Simulation summary

We ran DFT (LDA) on NaCl-type gallium antimonide and found that its calculated E_g is 0.00 eV. In the lab, GaSb (zincblende, F-43m) shows a band gap of 0.81 eV (4 K). We ran DFT-PBE on CdPbS₂ (Pmn2₁, orthorhombic) and found that its calculated E_g is 1.48 eV.